FeUO4 (Pbcn): theory against experiment

Formation energy
- calculated, DFT-r2SCAN: -2.742 eV/atom
- expt.: -1600 kJ/mol, or -2.763 eV/atom (formation enthalpy, powder, oxide melt solution calorimetry)

Volume
- calculated, DFT-r2SCAN: 12.48 Å³/atom
- expt.: 12.42 Å³/atom (diffraction)